DFT results

crystal	space group	system	experiment	functional	remark	result
α-PrB3O6	-	-	-	DFT-r2SCAN	4f moments left out	magnetic moment per atom 0.00 Bohr magnetons per atom
TiTa8W2	C2/m, no. 12	-	-	DFT-PBEsol	-	incompressibility 214 GPa
(11-20) HgCd4Te5 surface	R3m, no. 160	-	-	band alignment in G0W0 (on r2SCAN's bands)	-	E_vac − E_VBM (G0W0, lowest-energy surface) 6.05 eV; EA (G0W0) 4.95 eV
HfTa2Te6	C2/m	-	-	r2SCAN+D4	-	shear modulus 19 GPa; Young's modulus 47 GPa
CuVO(SeO3)2	P21/c, no. 14	-	-	r2SCAN+U+rVV10	-	incompressibility 42 GPa
TiMoC2	P63/mmc, no. 194	-	-	DFT-r2SCAN	-	volume per atom 10.1 Å^3/atom
(150) MgZr8 surface	Cmcm, no. 63	-	-	DFT-r2SCAN	-	surface energy σ 1.72 J m⁻²
Y5SbTe4	I4/m, no. 87	element: Sb	-	r2SCAN+rVV10	-	range of ¹²¹Sb isomer shifts across sites 0.00 mm/s; quadrupolar coupling at the ¹²¹Sb nucleus 1.35 mm/s
W5N6	P63/mcm, no. 193	-	-	OFR2	-	volume per atom 10.5 Å^3/atom
Zn35CrO36	P3m1, no. 156	-	-	DFT-r2SCAN	-	volume per atom 11.8 Å^3/atom
SrLaMgTaO6	P21, no. 4	-	-	DFT-r2SCAN	-	percentage area of the main crystallographic form in the equilibrium habit 17 %; flatness of the equilibrium crystal shape 1.04
Zr2Ti2Co2In5	P2/m, no. 10	-	-	DFT-r2SCAN	-	heat of formation -0.34 eV atom⁻¹
(111) Nb2C surface	Fd-3m, no. 227	-	-	DFT-r2SCAN	-	surface energy σ 2.69 J m⁻²
AlB2-type ThNi2	-	-	-	DFT-r2SCAN	-	density ρ 10.67 g cm⁻³; ΔE vs. competing phases 33 meV/atom; cohesive energy E_c 5.43 eV atom⁻¹; Fermi-level density of states 1.08 per eV per atom
Al32PN31	P-43m, no. 215	-	-	DFT-r2SCAN	-	incompressibility 203 GPa
(010) Ag2HgSiTeSe3 surface	Cm, no. 8	-	-	r2SCAN+rVV10	on (010), S next to Ag, H to Se	activation barrier E_a for H2S(ads) dissociation with the exchange-correlation functional employed 0.52 eV; transition-state energy for H2S dissociation with the trial's functional -0.22 eV
C-type Lu2O3	-	-	band gap = 5.5 eV (optical edge)	SCAN	-	computed E_gap 4.01 eV
Li2IrIn	F-43m, no. 216	-	-	DFT-PBEsol	-	density ρ 8.81 g cm⁻³; ΔE vs. competing phases 34 meV/atom; Fermi-level density of states 0.31 per eV per atom
In2SbP	I-42d, no. 122	-	-	r2SCAN+rVV10	-	heat of formation -0.25 eV atom⁻¹
ZnS	P6222	-	ZnS (F-43m): band gap = 3.7 eV (295 K, optical transmission)	G0W0 with spin-orbit coupling	-	computed E_gap 2.93 eV
(100) Zr6RuO surface	Pmc21, no. 26	slab: large	-	DFT-r2SCAN	-	r2SCAN-calculated hydrogen adsorption energy ΔE_H -1.16 eV; CO adsorption energy using the regularized-restored SCAN (r²SCAN) functional -3.573 eV; E_ads(H) − E_ads(CO) (r²SCAN) 2.41 eV
double perovskite Ba2MgTeO6	-	-	-	r2SCAN+U, scaled to measurement	-	E_em(Mn²⁺) from r²SCAN+U 2.25 eV
Hf2MoIn	Fm-3m, no. 225	-	-	DFT-r2SCAN	-	heat of formation -0.15 eV atom⁻¹
Lu3AlO6	R-3, no. 148	-	-	DFT-r2SCAN	-	elongation of the equilibrium morphology 1; flatness of the equilibrium crystal shape 1; percentage area of the main crystallographic form in the equilibrium habit 33 %; surface energy weighted by Wulff facet area fractions 1.52 J m⁻²; formation energy at a particle size of 5 nm -3.556 eV atom⁻¹; sphericity of the Wulff shape 0.94